BaV10O15 (Cmce) by r²SCAN+U => shear modulus G 91 GPa, elastic modulus 233 GPa
N₅Sc₄Ti (C2/m, #12) by DFT (r2SCAN) => theoretical density 4.54 g/cm3, decomposition energy (negative if stable) 1 meV atom⁻¹, E_coh 6.61 eV per atom, DOS(E_F) 0.16 per eV per atom
O₅Te₂ (P2₁, #4) by DFT (r2SCAN) => high-frequency dielectric constant ε_∞ (r2SCAN) 4.06
Br₈MgRb₆ (Fm3̄m, #225) by diffusion Monte Carlo on cohesion (with LDA's fixed nodes) => E_coh (DMC) 3.16 eV per atom
FeO₃Tl (Pnma, #62), start: HSE06 by DFT (HSE06) => bandgap of the HSE06 calculation used as input to G0W0 1.51 eV
GaGeMn (P4/nmm, #129), double counting: fixed, kelvin: 600 by r²SCAN+DMFT at 600 K with a fixed double counting => magnetic-ion PDOS normalized to the total DOS at the poorer DMFT gap edge (0 when the gap is absent or determined by a wide band) 0.00 %
CoCr₃Mg₂S₈ (R3̄m, #166) by DFT (r2SCAN) => shear modulus G 37 GPa, elastic modulus 98 GPa
Mn₃NiO₁₂Y₄ (P1̄, #2) by DFT (r2SCAN) => theoretical density 5.82 g/cm3, decomposition energy (negative if stable) 6 meV atom⁻¹, E_coh 6.19 eV per atom
α-GeS by AFQMC on cohesion (against r²SCAN+rVV10) => AFQMC correction to E_coh -0.07 eV per atom
Nb3Mn7FeIn (P3m1) by DFT (r2SCAN) => theoretical density 8.00 g/cm3, decomposition energy (negative if stable) 43 meV atom⁻¹, E_coh 4.09 eV per atom, DOS(E_F) 0.79 per eV per atom
L21 Co₂FeGa, (210) slab by DFT (r2SCAN) => surface energy 2.45 J/m^2
Mo₂O₆V (P4₂/mnm, #136) by hybrid DFT (HSE06) => heat of formation -2.12 eV per atom
AuPd (R3̄m, #166), (011̄2) slab by DFT (r2SCAN) => work function Φ 5.33 eV
stannite CuGaS₄Zn₂ by TASK => calculated direct–fundamental bandgap difference (TASK) 0.00 eV
NbTe4 (P4/mcc) by r²SCAN+rVV10 => heat of formation -0.37 eV per atom
AlAsIn₂S₃ (Cm, #8) by r²SCAN+rVV10 => net magnetization 0.00 μB per atom
SrMg5P4 (P-3m1) by r²SCAN+rVV10 => calculated band gap E_g 1.56 eV
Mg₂N₂Zn (I4/mmm, #139) by AFQMC on cohesion (with the RPA's size correction) => AFQMC cohesive energy 3.402 eV per atom, ratio of the correlation contribution to the total cohesive energy 53 %
Ge₃Hf₅ (P6₃/mcm, #193), (101̄2) slab by DFT (PBEsol) => surface energy 1.97 J/m^2
TaGe (P213) by r²SCAN+DMFT at 600 K with a fixed double counting => magnetic-ion PDOS normalized to the total DOS at the poorer DMFT gap edge (0 when the gap is absent or determined by a wide band) 0.00 %
CdP4 (P21/c) by hybrid DFT (HSE06) => calculated band gap E_g 1.03 eV; vs measured: band gap = 0.91 eV
TlSe-type TlInS2 (I4/mcm), (110) surface by r²SCAN+rVV10 => surface energy 0.31 J/m^2
CdIr₂La₂ (C2/c, #15) by hybrid DFT (HSE06) => calculated band gap E_g 0.00 eV
NaInW2O8 (P2/c) by hybrid DFT (HSE06) => calculated band gap E_g 4.78 eV